DFT results

In experiments on LiCuVO4 (Imma), the ordered moment is 0.31 μB (orthorhombically distorted inverse spinel, single crystal, for Cu, elastic neutron diffraction). At the r2SCAN meta-GGA level, LiCuVO4 (space group Imma) shows a maximum spin magnetic moment on a single atom of 0.650 Bohr magnetons.